Calculated properties

| compound | space group | system | functional | remark | result | experiment |
|---|---|---|---|---|---|---|
| chalcopyrite magnesium germanium arsenide | - | - | DFT (LDA) | - | calculated energy gap 0.60 eV | - |
| CrSi (chromium monosilicide) | P2₁/c, no. 14 | - | DFT (LDA) | - | DOS within ~0.2 eV of E_F 0.693 states/eV per atom | - |
| magnesium cadmium tin selenide Mg₂CdSnSe₄ | C2, no. 5 | - | DFT (r2SCAN) | - | E_form -0.94 eV per atom | - |
| O3-sodium cobalt oxide | - | +1% uniaxial strain along [1-100] | DFT (PBEsol) | - | softest optical mode frequency at q = 0 (negative if unstable) 196.2 cm^-1 | - |
| magnesium cadmium zinc selenide MgCd₂ZnSe₄ | P4̄2m, no. 111 | - | GAM | - | C13 33.59 GPa; C33 55.60 GPa; C44 24.64 GPa; polycrystalline Poisson's ratio ν (Hill average) 0.309; polycrystalline P-wave velocity 3.774 km/s; polycrystalline shear wave velocity 1.983 km/s | - |
| intermetallic Pd₃Co₂In₂ | C2/m, no. 12 | -1.5% biaxial strain in the (100) plane | DFT (r2SCAN) | - | net magnetic moment μ 0.56 μB per atom | - |
| potassium aluminum gallium selenide K₂AlGaSe₄ | C2, no. 5 | C2 order with 100% unlike pairs | AM05 | - | calculated energy gap 2.69 eV | - |
| intermetallic SrMg₂Pt | Cmcm, no. 63 | - | DFT (PBEsol) | doubtful: the k-mesh, or the interpolation on it, may be too coarse | DOS within ~0.2 eV of E_F 0.566 states/eV per atom | - |
| intermetallic Ni₈AgAu₃ | P6̄m2, no. 187 | - | LAK | doubtful: it includes the strain energy of another functional's geometry | E_form 0.31 eV per atom | - |
| CsAlAsH | P3m1, no. 156 | +2.4% biaxial strain in the (0001) plane, other dimensions held | evGW@r2SCAN | - | calculated minimum direct band gap 3.212 eV | - |
| TeAsI | C2, no. 5 | - | revPBE0 | - | calculated energy gap 1.68 eV | - |
| Ca₂PdPtAu₂Al₄ | Amm2, no. 38 | - | HSE03+SOC | - | DOS within ~0.2 eV of E_F 0.435 states/eV per atom | - |
| intermetallic CaLaLiIn | P4̄3m, no. 215 | - | DFT (r2SCAN) | - | ρ 4.200 g/cm3; mean nearest-neighbour distance 3.317 Å; unit-cell parameter a 7.806 Å | - |
| intermetallic RuCo₂Pt₄Ni | P2/m, no. 10 | - | DFT (PBEsol) | - | DOS within ~0.2 eV of E_F 1.256 states/eV per atom; spin polarization near the Fermi level -37.61 %; highest spin moment of any atom 1.907 μ_B | - |
| ordered Hf₀.₄Zr₀.₆N | I4/mmm, no. 139 | - | SevenNet-0 (machine-learned potential) | - | bulk modulus B 271 GPa | - |
| Ga₂AlNAs₂ | P3̄m1, no. 164 | - | PET-OMAD-S (machine-learned potential) | doubtful: the cell is unstable against strain in DFT | C11 113.9 GPa; C12 113.5 GPa; C13 63.84 GPa; C33 152.3 GPa; C44 49.42 GPa | - |
| Zn₂Ga₂S₂Se₃ | P3̄m1, no. 164 | - | PET-MAD-S 1.6+D3(BJ) (machine-learned potential) | - | V/N 21.0 Å³/atom | - |
| yttrium zirconium sulfide Y₂Zr₂S₇ | C2/m, no. 12 | - | MACE-MPA-0 (machine-learned potential) | - | V/N 28.9 Å³/atom | - |
| magnesium strontium oxide MgSrO₄ | C2/m, no. 12 | at 12 GPa | DFT (r2SCAN) | doubtful | directional harmonic mean hole mass ⟨1/m_h*⟩⁻¹ 1.293 m0 | - |
| cadmium lead selenide CdPb₃Se₄ | I4̄2m, no. 121 | - | hybrid DFT (HSE06) | - | V/N 37.2 Å³/atom | - |
| SeO₂ (selenium dioxide) | P2₁2₁2₁, no. 19 | - | DFT (LDA) | - | calculated minimum direct band gap 3.297 eV | - |
| Fe3Sn | Pm-3n | - | DFT (PBEsol) | - | V/N 13.4 Å³/atom | Fe3Sn (P63/mmc): volume = 13.98 Å³/atom (diffraction) |
| Zr₃VC₂P₂ | P3̄m1, no. 164 | - | DFT (r2SCAN) | - | ρ 5.849 g/cm3; mean nearest-neighbour distance 2.354 Å; unit-cell parameter a 3.370 Å; unit cell dimension c 23.69 Å; avg. NN distance at the Zr site (3 neighbors) 2.330 Å | - |
| Ti₂WSi₃C₆ | P3m1, no. 156 | - | DFT (r2SCAN) | - | V/N 11.7 Å³/atom | - |
| intermetallic Nb₂Ni | Cmmm, no. 65 | Cmmm order | DFT (r2SCAN) | - | V/N 15.5 Å³/atom | - |
| Bi₂Y₂Te₃S₃ | Pm, no. 6 | - | DFT (LDA) | - | calculated minimum direct band gap 0.656 eV | - |
| Si₃Bi₄ | P4̄3m, no. 215 | - | DFT (r2SCAN) | - | E_form 0.31 eV per atom | - |
| VPt₂SSe₅ | P3m1, no. 156 | - | DFT (PBEsol) | - | DOS within ~0.2 eV of E_F 0.391 states/eV per atom; spin polarization near the Fermi level 65.59 %; highest spin moment of any atom 1.850 μ_B | - |
| Al₃Cu₃SeS₅ | P31m, no. 157 | - | r2SCAN+D3(BJ) | doubtful: it includes the strain energy of another functional's geometry | E_form -0.85 eV per atom | - |
| ZrS₃ (zirconium trisulfide) | Cmcm, no. 63 | +1.5% uniaxial strain along [001] | rev-vdW-DF2 | - | V/N 21.2 Å³/atom | - |
| intermetallic LiNbPtZn | F4̄3m, no. 216 | - | hybrid DFT (HSE06) | - | polycrystalline Poisson's ratio ν (Hill average) 0.285; polycrystalline P-wave velocity 5.133 km/s; polycrystalline shear wave velocity 2.813 km/s; θ_D from elastic constants 383.1 K | - |
| platinum vanadium sulfide PtV₂S₆ | C2/m, no. 12 | at 1.5 GPa | r2SCAN+D3(BJ) | - | DOS within ~0.2 eV of E_F 0.167 states/eV per atom | - |